Calculated properties

- BCo2ScSi in I4mm, no. 107: DFT-r2SCAN mean atomic volume 11.6 Å3/atom
- Ag5GaZr in P4/mmm, no. 123: DFT-PBEsol mean atomic volume 18.4 Å3/atom
- CGeSi2 in R3m, no. 160: DFT-r2SCAN mean atomic volume 15.2 Å3/atom
- ordered In0.5Ga0.5Sb in P2/m, no. 10: DFT-r2SCAN mean atomic volume 26.5 Å3/atom
- In4Co4BiSb3 in P-43m: DFT-HSE06 mean atomic volume 19.4 Å3/atom
- CuS3ScSn in Cmc21, no. 36: DFT-r2SCAN mean atomic volume 20.4 Å3/atom
- IrMo3 in Pm-3n, no. 223, at p = 7.5 GPa: DFT-HSE06 mean atomic volume 14.7 Å3/atom
- PbSnTe2 in Pmmn: DFT-PBEsol mean atomic volume 32.3 Å3/atom
- As3Ga2In2N in Cm, no. 8: vdW-DF-C09 mean atomic volume 22.4 Å3/atom
- Ba3As2 in P-3m1: N12 mean atomic volume 36.7 Å3/atom
- InNScTi2 in P4/mmm, no. 123: PET-OMat-S (machine-learned potential) mean atomic volume 15.8 Å3/atom
- AsB3InN3 in R3m, no. 160: DFT-PBEsol mean atomic volume 10.0 Å3/atom
- Nb3In in P4/mmm: DFT-HSE06 mean atomic volume 18.7 Å3/atom [lab value: Nb3In (Pm-3n): volume = 18.64 Å³/atom (diffraction)]
- NaRhTe2 in R-3m, no. 166: DFT (LDA) mean atomic volume 24.0 Å3/atom
- AlAu2 in Fm-3m, no. 225: DFT (LDA) mean atomic volume 17.6 Å3/atom
- cinnabar-type mercury selenide: PET-MAD-S 1.6 (machine-learned potential) mean atomic volume 28.0 Å3/atom [lab value: HgSe (F-43m): volume = 28.07 Å³/atom (diffraction)]